Simulation summary

LDA gives Ag5 Cu2 Sn5 [P3m1] (remark: doubtful: it includes the strain energy of another functional's geometry) a formation energy from the elements of 0.18 eV per atom.
PET-OMat-S (machine-learned potential) predicts that Ca1 Cd1 Cl1 P1 [Pmm2] has a formation energy from the elements of -1.05 eV per atom.
PBEsol predicts that ZrAs [P63/mmc] (started as NiAs type) has a formation energy from the elements of -1.14 eV per atom.
rev-vdW-DF2 gives Al3 O6 Ti1 [R3] a formation energy from the elements of -3.15 eV per atom.
PBE+D3(BJ) gives Ca2 N2 Zn1 [I4/mmm] a formation energy from the elements of -0.78 eV per atom. In the lab, it shows a formation enthalpy of -379 kJ/mol, or -0.785 eV/atom (298 K, calorimetry).
PBEsol gives Sr2ZrTiO6 [I4/m] a formation energy from the elements of -3.34 eV per atom.
PBE predicts that Co1 Ge2 Pt1 Si2 [R-3m] (remark: doubtful: it includes the strain energy of another functional's geometry) has a formation energy from the elements of -0.30 eV per atom.
PBE predicts that Ag1 Al2 Ti1 [P4/mmm] has a formation energy from the elements of -0.30 eV per atom.
LDA gives Cu3 In5 Sb1 Sn3 [Amm2] a formation energy from the elements of 0.08 eV per atom.
MS2 gives As2 Se1 Te2 [R-3m] (remark: doubtful: it includes the strain energy of another functional's geometry) a formation energy from the elements of -0.04 eV per atom.
SevenNet-0+D3(BJ) (machine-learned potential) predicts that Cs2AgInI6 double perovskite has a formation energy from the elements of -1.17 eV per atom.
PBEsol predicts that Ca1 O6 Sr1 Ti2 [Pmm2] has a formation energy from the elements of -3.20 eV per atom.